Within r2SCAN, Sr4As2O (I4/mmm) is found to have a volume of 27.4 Å³/atom.
MoCl3 (P63/mcm) was studied in r2SCAN+U+rVV10, where its volume equals 25.5 Å³/atom. Measurements on MoCl3 (C2/c) find a volume of 22.32 Å³/atom (diffraction).
intermetallic Gd<sub>2</sub>Ni<sub>7</sub> (R-3m) was studied in r2SCAN, where its volume equals 13.9 Å³/atom. When it is measured, the volume is 14.26 Å³/atom (diffraction).
Within HSE06, lanthanum nitride (LaN<sub>2</sub>) (P-1) is found to have a volume of 14.6 Å³/atom.